* Ni5AuSn2 (#38): optB88-vdW theoretical band gap 0.0 eV
* Hf3VN4 (#187), with the lattice vectors of Hf3NbN4: r²SCAN-L theoretical band gap 0.0 eV
* tetragonal SrCuO2, uniaxially strained by +1.2% along [110]: HISS theoretical band gap 0.0 eV; vs observed: unstrained SrCuO2 (phase not stated): optical gap = 1.8 eV (charge-transfer gap)
* ordered Ga0.5Al0.5As (#10), with the lattice vectors of GaAlP2: mBJ theoretical band gap 0.5 eV
* Fe2Pd4CuPt (#65), at 12 GPa: PBEsol theoretical band gap 0.0 eV
* Zr2IClBr4 (#6): sX-LDA theoretical band gap 0.5 eV
* RhPt2Zn3 (#123): HSE06 theoretical band gap 0.0 eV
* ordered ZnS0.5Se0.5 (#115), at 3 GPa: HSE06 theoretical band gap 2.9 eV
* Ta2Mo3VC3 (#156): PBEsol theoretical band gap 0.0 eV
* MgCd2S3 (#71): TASK theoretical band gap 1.9 eV
* AgCuCdSiTe4 (#82), (110) in-plane biaxial strain of +1%: CAM-B3LYP+SOC theoretical band gap 3.2 eV
* NaLiS (#129): DD-r²SCANH theoretical band gap 5.3 eV
* BaMg2AgSi (#107): SOGGA theoretical band gap 0.0 eV
* ZnCdSSe (Cm), at 1 GPa: evGW@r²SCAN theoretical band gap 2.6 eV; vs observed: Cd0.5Zn0.5S0.5Se0.5 (wurtzite, P63mc): band gap = 2.45 eV (film, 300 K, optical transmission)
* YGaSi2 (#123), with the lattice vectors of YGaAl2: HSE06 theoretical band gap 0.0 eV
* Sc2ZrN3 (#71), uniaxially strained by -1.5% along [010]: LAK theoretical band gap 0.0 eV
* Hf2PtS6 (#164), uniaxially strained by +1% along [11-20]: r²SCAN50+SOC theoretical band gap 3.9 eV
* Ca2V2O7 (#2), (001) in-plane biaxial strain of +1%: HSEsol theoretical band gap 4.5 eV; vs observed: unstrained Ca2V2O7 (P-1): band gap = 2.67 eV (powder, UV-visible absorption edge)
* CrB-type TaB, strained +4.5% in shear between [100] and [010]: HSE03 theoretical band gap 0.0 eV; vs observed: unstrained TaB (Cmcm): band gap = 0 eV (a metal, no gap)
* Zn2InAl2 (#139): HISS theoretical band gap 0.0 eV
* NbRhCu4 (#216), at 6 GPa: r²SCAN+rVV10 theoretical band gap 0.0 eV
* Yb6LuScO2 (#225): HSEsol theoretical band gap 0.0 eV
* NaAgAl2S4 (#82), (001) in-plane biaxial strain of +2%: HISS theoretical band gap 4.1 eV
* MgCdSi2P4 (#82): HSE06 theoretical band gap 2.1 eV
* CaLaIrCu (Amm2): PBEsol theoretical band gap 0.0 eV
* ordered MgBr0.5I1.5 (#6), uniaxially strained by -1.5% along [010]: LDA theoretical band gap 3.3 eV
* PbTiO3 (#11): CAM-B3LYP theoretical band gap 7.2 eV
* 1T-HfS2: N12-SX theoretical band gap 1.9 eV; vs observed: band gap = 1.96 eV
* Zn2ScAl3O8 (#166): HSE06 theoretical band gap 5.5 eV
* Hg2Cd2Se3Te (#6): HSE06 theoretical band gap 0.3 eV
* HfPtPdAu (I-4m2), on the lattice of HfPtPdCu: HSE06 theoretical band gap 0.0 eV
* Nb2PtAu (#139): HSE06 theoretical band gap 0.0 eV